Computed values

* Cs<sub>2</sub>SnSe<sub>3</sub> (C2/m, #12): r2SCAN V/N 41.2 Å^3/atom; vs expt.: volume 41.20 Å³/atom (diffraction)
* LaAuO3 (Pbcm): r2SCAN with the gap of HSE06, with independent particles maximum principal index of refraction at λ = 532 nm 2.53
* Zr<sub>2</sub>Zn<sub>2</sub>In (Cmmm, #65): r2SCAN V/N 18.9 Å^3/atom
* NiGeSb (Pbca, #61): r2SCAN+rVV10 V/N 17.6 Å^3/atom
* Ba2TaS4 (I4/mmm): r2SCAN+rVV10, from the Fermi surface average plasma frequency 2.61 eV
* Ga<sub>4</sub>As<sub>3</sub>P (P-43m, #215): r2SCAN V/N 22.1 Å^3/atom
* BaNi<sub>4</sub>O<sub>8</sub> (R-3m, #166): r2SCAN+U shear modulus of elasticity 46 GPa, Young's modulus 119 GPa
* Ag<sub>2</sub>GeTe<sub>2</sub>Se (Cmc2<sub>1</sub>, #36): r2SCAN+rVV10 mass per unit volume 5.98 g cm⁻³, energy relative to the most stable decomposition products 44 meV atom⁻¹, cohesion energy 3.10 eV per atom